First-principles data

At the DD-RSH-CAM level, HfPt2S2Se4 [Cm, no. 8] shows a calculated Eg (direct) of 1.449 eV.
At the PBEsol level, CdZnTe2 [Pmm2, no. 25] (+2% biaxial strain in the (001) plane) shows a calculated Eg (direct) of 0.792 eV.
At the HSE06 level, AuBiS2 [R-3m, no. 166] (+1.5% biaxial strain in the (0001) plane) shows a calculated Eg (direct) of 2.213 eV, an E_strained − E_unstrained of 2.145 meV per atom and a mean in-plane stress (negative in compression) of 0.787 GPa.
According to LDA, 2H-tungsten diselenide [P63/mmc, no. 194] has a calculated Eg (direct) of 1.482 eV. When it is measured, the smallest direct gap is 1.69 eV (0 K, reflectance of the A exciton).
According to MS0, MgSeO4 [I-4] (+1.5% biaxial strain in the (001) plane) has a calculated Eg (direct) of 4.740 eV.
At the HSE06 level, Sr4PbS5 [I4/m] shows a calculated Eg (direct) of 3.047 eV.
At the PBEsol level, Au3SiF7 [Cm, no. 8] shows a calculated Eg (direct) of 0.641 eV.
At the TASK level, PtS [P42/m] shows a calculated Eg (direct) of 0.682 eV. When PtS (tetragonal, B17, P42/mmc) is measured, the optical gap is 0.8 eV (polycrystal).
At the B1WC level, Ba3Zr2PbO9 [P-3m1, no. 164] (-0.75% biaxial strain in the (0001) plane) shows a calculated Eg (direct) of 4.654 eV.
At the B3LYP level, RbRhTe2 [P-3m1] shows a calculated Eg (direct) of 1.986 eV.
According to evGW0@PBEsol, Ga2S2Te [Cc] (+3% uniaxial strain along [100]) has a calculated Eg (direct) of 2.978 eV.
According to HISS, Li2TlGaSe4 [I-4, no. 82] has a calculated Eg (direct) of 2.495 eV.
At the LDA level, GaAl2BAs4 [Amm2, no. 38] shows a calculated Eg (direct) of 0.447 eV.
According to HSE06, Ge5SSe2Te2 [R3m] has a calculated Eg (direct) of 0.870 eV and a direction-averaged hole mass mh (harmonic mean) of 0.411 m₀.
At the optB88-vdW level, GeSi4C4Sn [I-4] (+1.5% uniaxial strain along [001]) shows a calculated Eg (direct) of 1.230 eV.
At the r2SCAN level, Sr2RuH6 [Fm-3m, no. 225] (+3% biaxial strain in the (001) plane) shows a calculated Eg (direct) of 2.538 eV.
At the HSE06 level, Mg2GeSe4 [I-42m, no. 121] shows a calculated Eg (direct) of 3.223 eV, a Hill shear modulus of 12.87 GPa, a Young's modulus E in the Hill approximation of 33.73 GPa, a second-order elastic constant C11 of 44.82 GPa, a second-order elastic constant C12 of 18.40 GPa and a second-order elastic constant C13 of 26.23 GPa. Measurements on Mg2GeSe4 (orthorhombic, Pnma) find a band gap of 2.02 eV (single crystal).
According to CAM-B3LYP, HfZrS4 [P2/m, no. 10] (-3% uniaxial strain along [010], other dimensions held) has a calculated Eg (direct) of 4.149 eV.
At the HSE12 level, PtTe2 [Fd-3m] shows a calculated Eg (direct) of 1.127 eV. Experiment gives PtTe2 (layered 1T, P-3m1) a band gap of 0.5 eV (monolayer, scanning tunneling spectroscopy).
At the DSH level, AsSeCl [P3m1, no. 156] (at 4 GPa) shows a calculated Eg (direct) of 1.544 eV.
According to DD-r2SCANH, GaAlS2 [Pnma] has a calculated Eg (direct) of 2.709 eV.
According to PBEsol, Al2GeTe [I-42d] (+1.5% shear strain between [100] and [001]) has a calculated Eg (direct) of 0.964 eV.
At the EV93 level, Zn4Si3GeN8 [P1, no. 1] shows a calculated Eg (direct) of 3.449 eV.
According to vdW-DF, tin monosulfide [Cmc21, no. 36] (at 4 GPa) has a calculated Eg (direct) of 0.913 eV. Experimentally, SnS (orthorhombic, Pnma) at ambient pressure has a smallest direct gap of 1.3 eV.